Computed values

With GGA-PBE, we obtain for antiperovskite Sr3SnO (remark: without LO-TO splitting) a highest-frequency Γ mode without LO–TO splitting of 236 cm-1.
With HSE06@PBE, we obtain for a sheet of W2MoS4Se2 (+4% biaxial strain in its plane) (remark: doubtful) an ionization potential of 5.84 eV.
With GGA-PBEsol, we obtain for Sr2BN2Br (R-3m) a lowest zone-centre optic mode frequency (negative when imaginary) of 52.61 cm-1, an ε∞ (isotropic average) of 3.687, a long-wavelength refractive index n∞ averaged over polarisation directions of 1.920 and a linear birefringence (e-ray index minus o-ray index) of 0.088.
With r2SCAN meta-GGA, we obtain for PdNi3Si4 (Pm) (remark: doubtful: it includes the strain energy of another functional's geometry) a ΔHf of -0.46 eV per atom.
With GGA-PBE, we obtain for 3R-copper indium oxide a G_VRH of 35.91 GPa, an E_VRH of 97.96 GPa, a stiffness matrix element C11 of 163.2 GPa, a stiffness matrix element C12 of 68.53 GPa and a stiffness matrix element C13 of 93.06 GPa.
With DFT-LDA, we obtain for CdZnGa4O8 (F-43m) (-3.6% biaxial strain in the (110) plane, other dimensions held) (remark: doubtful) a harmonic mean of the directional hole effective masses of 1.858 m_e.
Calculations on ordered Mg0.5Zn0.5O (R3m) (+1.6% biaxial strain in the (0001) plane) with GLLB-SC yield a calculated minimum vertical band gap of 3.809 eV. As measured, Mg0.5Zn0.5O (alloy, P63mc) has a band gap of 4.5 eV (film).
Calculations on Sr2HfSnO6 (I4/m) (+2% uniaxial strain along [110]) with DFT-LDA (remark: without LO-TO splitting) yield a highest-frequency Γ mode without LO–TO splitting of 808 cm-1.
With DFT-LDA, we obtain for HfCrCSi (R3m) (remark: doubtful: it includes the strain energy of another functional's geometry) a ΔHf of -0.38 eV per atom.
Calculations on AgBaGaF6 (P312) with GGA-PBE yield a G_VRH of 14.76 GPa, an E_VRH of 40.29 GPa, a stiffness matrix element C11 of 76.48 GPa, a stiffness matrix element C12 of 54.46 GPa and a stiffness matrix element C13 of 37.40 GPa.
With rev-vdW-DF2, we obtain for Mg2CdSnO4 (Pm) (at 4 GPa) (remark: doubtful: the cells may differ in a second way, such as a distortion that only some of them made, so their differences needn't come from the stated change) a D_calc of 5.785 g/cc, an average nearest-neighbor distance of 2.074 Å, a shortest Sn–neighbor distance in the first coordination shell of 2.179 Å, a longest Sn bond length in the first coordination shell of 2.585 Å and a dilatation ΔV/V of -4.590 %.
With GGA-PBE, we obtain for rutile SnO2 (P42/mnm) (+3% biaxial strain in the (001) plane) (remark: without LO-TO splitting) a highest-frequency Γ mode without LO–TO splitting of 663 cm-1. In experiments on unstrained SnO2 (rutile, P42/mnm), the highest zone-centre phonon is 782 cm⁻¹ (single crystal, B2g).
Calculations on SrTiO2Se (Pmm2) (at 5 GPa) with GGA-PBEsol yield a calculated band gap Eg of 1.09 eV.
Calculations on 3R-molybdenum(IV) sulfide (R3m) (at 4 GPa) with GFN1-xTB (tight binding) (remark: doubtful: it relaxed to a cell whose proportions differ from the given one's by over 8%; without LO-TO splitting) yield a highest-frequency Γ mode without LO–TO splitting of 417 cm-1. Experimentally, MoS2 (P63/mmc) at ambient pressure has a highest zone-centre phonon of 470 cm⁻¹ (300 K, infrared reflectivity).
With optB88-vdW, we obtain for TaPtTe4 (P2/m) a density of states N(E) averaged over approximately EF ± 0.2 eV of 0.602 states/eV per atom.
Calculations on paraelectric LN with GGA-PBEsol yield a volume per atom of 10.6 Å³ per atom. Experimentally, it has a volume of 10.29 Å³/atom (diffraction).
Calculations on In2Ga2Sb3P (R3m) (+2% biaxial strain in the (0001) plane, other dimensions held) with GGA-PBE yield an average nearest-neighbor distance of 2.692 Å, a shortest P–neighbor distance in the first coordination shell of 2.590 Å and a longest P bond length in the first coordination shell of 2.682 Å.
Calculations on AlBN2 (Cm) with DFT-LDA yield a volume per atom of 8.8 Å³ per atom.
Calculations on a two-dimensional structure of TiPt2S2Se4 with DFT-LDA yield a calculated minimum vertical band gap of 0.665 eV.
With GGA-PBE, we obtain for Au5Ag2 (R-3m) (+0.75% biaxial strain in the (0001) plane) an ε⊥ (normal to the (0001) plane) of -0.788 %.
Calculations on NaScHf2O6 (I-42m) with GGA-PBEsol yield a volume per atom of 12.2 Å³ per atom.
With DFT-LDA, we obtain for NbSeTe (P3m1) (remark: doubtful) a density of states N(E) averaged over approximately EF ± 0.4 eV of 0.807 states/eV per atom.
Calculations on WNbP2Br2 (P-6m2) (+0.8% biaxial strain in the (0001) plane) with rev-vdW-DF2 yield a density of states N(E) averaged over approximately EF ± 0.2 eV of 0.728 states/eV per atom, a strain-induced change in total energy of 0.953 meV/atom and a mean in-plane normal stress in the tension-positive convention of 1.110 GPa.
Calculations on HfV2Si6 (C222) with LAK yield a calculated band gap Eg of 0.00 eV.